DFT results

Compound	Space group	Case	Theory	Remark	Result	expt.
niobium vanadium oxide NbVO₄	Cmmm, no. 65	-	PBEsol	not the ground state	volume 10.7 Å³ per atom	-
Pt3Fe	P4/mmm	-0.8% uniaxial strain along [100]	MEAM (force field)	-	volume 14.2 Å³ per atom	unstrained Pt3Fe (Pm-3m): volume = 14.42 Å³/atom (diffraction)
WSeTe	P3̄m1, no. 164	-	PBE+D3(BJ)	-	lattice constant a 3.388 Å; lattice constant c 13.28 Å; density 9.824 g/cm³; mean distance to the nearest neighbour 2.604 Å	-
bcc Fe	Im-3m	-	LAK	-	density of states within about 0.2 eV of the Fermi level 0.732 states/eV per atom; mean Fermi velocity 4.918 10⁵ m/s; spin polarisation near the Fermi level -68.68 %; largest spin moment on one atom 2.857 μB	ordered moment = 2.2 μB (bcc, for Fe, 0 K, neutron diffraction)
Sn₃S₅Se	-	sheet	HSE06	doubtful	electron affinity 4.96 eV	-
CdZnS2	P3m1	-2.4% biaxial strain in the (10-10) plane	mBJ	-	electron effective mass 0.29 electron masses	-
Mo₃S₄Se₂	-	sheet, isotropic in-plane strain of +1%	GFN1-xTB (tight binding)	-	lowest optical phonon at the zone centre (negative if imaginary) 85.60 cm⁻¹	-
lithium calcium antimonide LiCaSb	P4/nmm, no. 129	-	HSE06	-	calculated band gap 1.47 eV	-